Calculated properties

ZrW3N4 [Pm-3m] by PW91 => cell volume per atom 11 Å³ per atom
zircon-type LuPO4 [I41/amd] by GGA-PBEsol => cell volume per atom 11 Å³ per atom [measured: volume = 11.44 Å³/atom (298 K, diffraction)]
BiAgS₂ [R3̄m, No. 166] by PET-OMAD-S (machine-learned potential) => cell volume per atom 21 Å³ per atom [measured: BiAgS2 (P-3m1): volume = 22.79 Å³/atom (diffraction)]
sphalerite-type CdSe, at 1 GPa by LDA => cell volume per atom 27 Å³ per atom [measured: CdSe (P63mc) at ambient pressure: volume = 28.05 Å³/atom (diffraction)]